LiCoPO4 [Cmcm]; r2SCAN+U; calculated direct gap E<sub>g</sub>^dir: 3.52 eV; vs experimental value: LiCoPO4 (Pnma): optical gap 4.6 eV (powder, main absorption edge in diffuse reflectance)
CoK<sub>2</sub>O<sub>3</sub> [Cmcm, #63]; HSE06; bandgap calculated with the HSE06 hybrid functional: 2.30 eV
InLu<sub>3</sub>O<sub>6</sub> [R3, #146]; HSE06; magnetization M: 0.0 Bohr magnetons per atom
NiNbMg<sub>2</sub>B<sub>4</sub> [R-3m, #166]; r²SCAN; formation energy per atom: -0.3 eV/atom
BiCa<sub>3</sub>O<sub>3</sub>Br<sub>3</sub> [R3m, #160]; HSEsol; mean atomic volume: 21 A^3/atom
zabuyelite (Li<sub>2</sub>CO<sub>3</sub>) [C2/c, #15]; r2SCAN+rVV10; mean atomic volume: 10 A^3/atom; vs experimental value: volume 9.74 Å³/atom (diffraction)
Ruddlesden–Popper Sr3V2O7 [I4/mmm]; r²SCAN; mean atomic volume: 12 A^3/atom
S8O [Cmc21]; revPBE+D3; mean atomic volume: 23 A^3/atom; vs experimental value: S8O (Pca21): volume 23.66 Å³/atom (diffraction)
TcCs<sub>2</sub>Br<sub>4</sub>Cl [P4/mmm, #123]; r2SCAN+rVV10; J<sub>s</sub>: 0.00 T; absolute spin polarisation at the Fermi level: 0.0 %
EuHO [P4/nmm]; r2SCAN+rVV10; mean atomic volume: 14 A^3/atom
Mn<sub>5</sub>Mg<sub>2</sub>LiGe<sub>4</sub> [P4mm, #99]; r²SCAN; density ρ: 5.07 g/cm^3; energy relative to the most stable decomposition products: 21 meV per atom; crystal binding energy relative to isolated atoms: 3.30 eV/atom; density of states at the Fermi level: 0.38 per eV per atom
Co₂Cs₂Te₄Zn [P4₂/nnm, tetragonal]; r2SCAN+rVV10; magnetization M: 0.0 Bohr magnetons per atom
Cs<sub>2</sub>SiF<sub>6</sub> [Fm-3m, #225], gap: HSE06; the Bethe-Salpeter equation (on r2SCAN's bands, from HSE06's gap); first optically allowed excitonic transition energy (using the HSE06 bandgap): 8.10 eV
KSbCl<sub>6</sub> [Fm-3m, #225]; r2SCAN+rVV10; density ρ: 1.90 g/cm^3; energy relative to the most stable decomposition products: 136 meV per atom; crystal binding energy relative to isolated atoms: 2.65 eV/atom
GaYBa<sub>2</sub>Po<sub>5</sub> [Cmc2<sub>1</sub>, #36]; r²SCAN; magnetization M: 0.0 Bohr magnetons per atom
AlLiO<sub>2</sub> [Pmmn, #59]; r²SCAN; density ρ: 3.42 g/cm^3; energy relative to the most stable decomposition products: 29 meV per atom; crystal binding energy relative to isolated atoms: 5.65 eV/atom; vs experimental value: AlLiO2 (phase not stated): density 2.55 g/cm³